With r²SCAN, we obtain for Zr3MnO8 in Fmm2 a largest local spin magnetic moment μ$_{spin}$ of 2.930 Bohr magnetons.
Calculations on GaAl$_{2}$B$_{3}$N$_{6}$ in P3m1 (at 2 GPa) with r²SCAN+rVV10 yield a volume per atom of 8.1 Å^3/atom.
With WC, we obtain for Hg2STe in P3m1 (-0.5% biaxial strain in the (0001) plane) a volume per atom of 29.8 Å^3/atom.
With PBE+U, we obtain for Cr$_{3}$Fe$_{9}$O$_{16}$ in Pmm2 a largest local spin magnetic moment μ$_{spin}$ of 4.280 Bohr magnetons.
Calculations on Hf2Zr3O10 in I4/mmm (+2% biaxial strain in the (001) plane) with r²SCAN yield a reciprocal of the direction-averaged inverse hole effective mass of 0.693 m_e.
With rev-vdW-DF2, we obtain for SnBi$_{2}$Sb$_{2}$Te$_{7}$ in P3m1 ((0001) biaxial strain, ε = +0.8%) a strain energy E$_{s}$ of 0.826 meV per atom and an average in-plane normal stress (+ tensile, − compressive) of 0.502 GPa.
Calculations on Ti8Al4CN3 in P-3m1 (+1.5% biaxial strain in the (10-10) plane) with PBE yield a volume per atom of 13.7 Å^3/atom.
Calculations on ordered In$_{0.5}$Al$_{1.5}$O$_{3}$ in R3 with PBE yield a calculated direct band gap of 3.579 eV.
With PBEsol, we obtain for 1T-VTe$_{2}$ a volume per atom of 23.7 Å^3/atom. Experimentally, VTe2 (C2/m) has a volume of 24.47 Å³/atom (diffraction).
Calculations on HfGe$_{2}$SiO$_{8}$ in Pm ((001) biaxial strain, ε = -1.6%) with r²SCANh yield a calculated energy gap of 3.50 eV.
With PET-MAD-S 1.6 (machine-learned potential), we obtain for ordered PbS$_{0.5}$Se$_{0.5}$ in R$\bar{3}$m (under biaxial strain of +1.5% in the (0001) plane, other dimensions fixed) (remark: without LO-TO splitting) a top zone-centre optical mode of 181 cm-1.
Calculations on Si$_{6}$C$_{5}$Ge in P31m with r²SCAN yield a volume per atom of 11.8 Å^3/atom.
Calculations on HgMnSSe in P3m1 with MACE-MPA-0 (machine-learned potential) (remark: not the ground state) yield a bulk modulus B of 44 GPa.
With PBE, we obtain for Ta8C5 in R-3m a volume per atom of 13.2 Å^3/atom.
With PBEsol, we obtain for BaAlBO3F2 in P-62c (-0.75% uniaxial strain along [0001]) a calculated direct band gap of 6.445 eV. Experiment gives unstrained BaAlBO3F2 (P-62c) an optical gap of 7.52 eV (UV absorption edge).
With MACE-MPA-0 (machine-learned potential), we obtain for LiLaAu$_{4}$Ge$_{4}$ in P4mm a volume per atom of 21.3 Å^3/atom.